Sn3S2Se [P-3m1, #164] by GGA-PBEsol -> c44 51.94 GPa, Poisson's ratio from the Hill-averaged bulk and shear moduli 0.266, longitudinal acoustic velocity (polycrystalline average) 4.285 km/s, transverse acoustic velocity v_T in polycrystalline form 2.420 km/s, θ_D from the mean sound velocity 275.7 K
molybdenum vanadium nitride MoVN2 [P4/mmm, #123], at p = 5 GPa by GGA-PBEsol -> theoretical energy band gap 0.00 eV
Sb4SeTe5 [R-3m] by optB88-vdW -> ΔH_f -0.15 eV atom⁻¹
tantalum tin sulfide TaSn2S6 [P-3m1, #164] by PBE+D3(BJ) -> electronic DOS in a window of about ±0.2 eV centered on the Fermi energy 0.232 states/eV per atom
ordered In0.5Ga0.25Al0.25P [I-4, #82], under biaxial strain of +2% in the (100) plane by PET-MAD-S 1.6 (machine-learned potential) -> atomic volume 23.3 Å^3/atom
Co-Rh compound Co9Rh [Amm2, #38] by GGA-PBE -> crystallographic density D_x 9.323 g/cm³, mean NN distance 2.474 Å, cell length a 4.076 Å, unit-cell edge length b 12.65 Å, lattice parameter c 4.375 Å, mean Rh-site bond distance (CN = 12) 2.547 Å
Ti3AlN [Pm-3m], -1.5% uniaxial strain along [110] by RPBE -> E_strain 0.500 meV atom⁻¹, uniaxial stress (tension positive) -1.701 GPa
ordered Ge0.5Si0.5O2 [F-43m, #216], at p = 1.5 GPa by GGA-PBEsol (remark: without LO-TO splitting) -> top zone-centre optical mode 1162 cm⁻¹
ordered In0.2Al0.8P [R3m, #160], uniaxial strain ε = +0.5% along [0001] by GGA-PBEsol -> theoretical energy band gap 0.99 eV
potassium bismuth hafnium oxide KBiHf2O6 [P4/mmm, #123] by PBE0@PBE -> theoretical direct gap E_g,dir 4.913 eV
perovskite lanthanum scandium oxide, +3% strain along [001], no Poisson relaxation by HSE -> theoretical direct gap E_g,dir 5.717 eV [experimental value: unstrained LaScO3 (Pnma): band gap 6.0 eV (onset of optical conductivity)]
PbMgSe2 [P-6m2] by rev-vdW-DF2 -> theoretical energy band gap 0.00 eV
C3Si3N8 [R3, #146] by GGA-PBEsol (remark: doubtful) -> reciprocal of the direction-averaged inverse hole effective mass 2.703 m0
MoSeTe [P-3m1, #164], biaxially strained by +2.4% in the (0001) plane, cell otherwise fixed by rev-vdW-DF2 -> mean NN distance 2.629 Å, d_min(Se–first shell) 2.577 Å, maximum first-shell bond length around selenium 2.577 Å
D019 V3Sn [P63/mmc], at 8 GPa by DFT-LDA -> electronic DOS in a window of about ±0.2 eV centered on the Fermi energy 1.379 states/eV per atom
ordered Pt5Ga0.5Al0.5P [Pmmm, #47], uniaxial strain ε = +1.5% along [100] by GGA-PBEsol -> cell length a 3.956 Å, unit-cell edge length b 6.805 Å, lattice parameter c 7.731 Å, crystallographic density D_x 16.83 g/cm³, mean NN distance 2.516 Å, d_min(P–first shell) 2.404 Å
niobium zirconium titanium nitride Nb2Zr2TiN5 [R-3m, #166] by GGA-PBEsol -> crystallographic density D_x 7.515 g/cm³, mean NN distance 2.193 Å, cell length a 3.117 Å, lattice parameter c 38.30 Å, mean Nb-site bond distance (CN = 6) 2.202 Å
ordered In0.5Ga0.5P0.5Sb0.5 [Pmm2, #25], under biaxial strain of -0.8% in the (001) plane by CHGNet 0.3.0 (machine-learned potential) (remark: doubtful: it relaxed to a cell whose proportions differ from the given one's by over 8%; without LO-TO splitting) -> top zone-centre optical mode 221 cm⁻¹
rock-salt tantalum(IV) carbide [Fm-3m, #225] by GGA-PBEsol -> c44 181.9 GPa, Poisson's ratio from the Hill-averaged bulk and shear moduli 0.229, longitudinal acoustic velocity (polycrystalline average) 6.679 km/s, transverse acoustic velocity v_T in polycrystalline form 3.960 km/s, θ_D from the mean sound velocity 587.6 K [experimental value: C44 190 GPa (B1, single crystal, neutron data), Poisson's ratio 0.24 (face centered cubic), Debye temperature 616 K (calorimetric, per gram-atom basis, average or preferred value, low-temperature heat capacity)]
zinc silicon nitride [R3m, #160] by vdW-DF-C09 (remark: without LO-TO splitting) -> top zone-centre optical mode 992 cm⁻¹
ordered ScAl1.5In1.5O6 [R3, #146] by RPBE -> reciprocal of the direction-averaged inverse hole effective mass 3.528 m0
indium gallium aluminum phosphide InGa3Al2P6 [Pm, #6] by GGA-PBE (remark: without LO-TO splitting) -> top zone-centre optical mode 426 cm⁻¹
Ag-Au-Mg compound AgAu6Mg5 [P3m1, #156] by GGA-PBEsol -> ΔH_f -0.17 eV atom⁻¹
ilmenite TiFeO3 [R-3] by SevenNet-0 (machine-learned potential) -> atomic volume 10.9 Å^3/atom [experimental value: volume 10.53 Å³/atom (diffraction)]
wurtzite GaSb [P63mc], +2.25% shear strain between [1-100] and [11-20] by GGA-PBEsol (remark: without LO-TO splitting) -> top zone-centre optical mode 221 cm⁻¹ [experimental value: GaSb (F-43m): highest zone-centre phonon 226 cm⁻¹ (by Raman scattering, on a bulk sample)]
scandium chromium vanadium oxide ScCrV2O8 [C2/m, #12] by PBE+U -> max. atomic spin moment m_s 2.910 μ_B
Mn-Co-Pd-Ni compound MnCoPdNi [Pmm2, #25], under biaxial strain of +2.25% in the (100) plane by GGA-PBEsol -> maximum first-shell bond length around nickel 2.749 Å, relative change in the (100) interplanar spacing -1.282 %
Ru-Sn compound RuSn2 [I4/mcm, #140] by GGA-PBEsol -> atomic volume 19.2 Å^3/atom [experimental value: volume 19.37 Å³/atom (diffraction)]
GeBi2S2Te2, two-dimensional structure, uniaxial strain ε_yy = +3.2%, y in-plane and ⊥ shortest lattice vector by GGA-PBEsol (remark: doubtful) -> electron affinity 4.96 eV
scandium orthotantalate [P-4m2, #115], lattice fixed to that of YTaO4 by HSEsol -> theoretical direct gap E_g,dir 4.092 eV
HfNbCN [C2, #5] by r²SCAN -> ΔH_f -1.27 eV atom⁻¹
hexagonal nickel monotelluride by r²SCAN -> electronic DOS in a window of about ±0.2 eV centered on the Fermi energy 0.596 states/eV per atom, average v_F 4.986 10⁵ m/s